| crystal | symmetry | case | method | result | lab value |
|---|---|---|---|---|---|
| AuAg3In3Ga | Amm2 | (010)-plane biaxial strain: -3% | PBE | density of states within about 0.2 eV of the Fermi level 0.352 states/eV per atom; energy relative to the unstrained cell 7.445 meV/atom; mean in-plane stress, positive in tension -1.901 GPa | - |
| Ti3CoPd2Ge3 | Amm2 | - | optB86b-vdW | density of states within about 0.2 eV of the Fermi level 0.787 states/eV per atom | - |
| ordered TiTa0.5Nb0.5Ru2 | P4/mmm | - | r2SCAN | density of states within about 0.2 eV of the Fermi level 0.651 states/eV per atom | - |
| Zr4Mo2ON | P-3m1 | - | PBE | density of states within about 0.2 eV of the Fermi level 0.878 states/eV per atom | - |
| WVN2 | P-3m1 | - | SCAN | density of states within about 0.2 eV of the Fermi level 0.495 states/eV per atom; mean Fermi velocity 4.951 10⁵ m/s | - |
| TiMoCN | R3m | - | r²SCAN+rVV10 | density of states within about 0.2 eV of the Fermi level 0.369 states/eV per atom; mean Fermi velocity 5.494 10⁵ m/s | - |
| L12-ordered Fe3Pt | - | at p = 3 GPa | r2SCAN | density of states within about 0.2 eV of the Fermi level 0.985 states/eV per atom; spin polarisation near the Fermi level -68.80 %; largest spin moment on one atom 3.032 μB | Fe3Pt (Pm-3m) at ambient pressure: ordered moment = 2.7 μB (for Fe) |
| body-centered cubic tantalum | - | - | r2SCAN | density of states within about 0.2 eV of the Fermi level 1.260 states/eV per atom; mean Fermi velocity 6.192 10⁵ m/s | - |
| Co2NiSi6 | P-3m1 | - | LDA | density of states within about 0.2 eV of the Fermi level 0.214 states/eV per atom | - |
| ditungsten boride (W2B) | I4/mcm | - | SCAN | density of states within about 0.2 eV of the Fermi level 0.531 states/eV per atom | - |
| GaAlO3 | Pm-3m | lattice fixed to that of ScAlO3 | PW91 | density of states within about 0.2 eV of the Fermi level 0.383 states/eV per atom | - |
| Ti2Ru3RhAl2 | P4/mmm | (001)-plane biaxial strain: +2% | SCAN | density of states within about 0.2 eV of the Fermi level 0.339 states/eV per atom | - |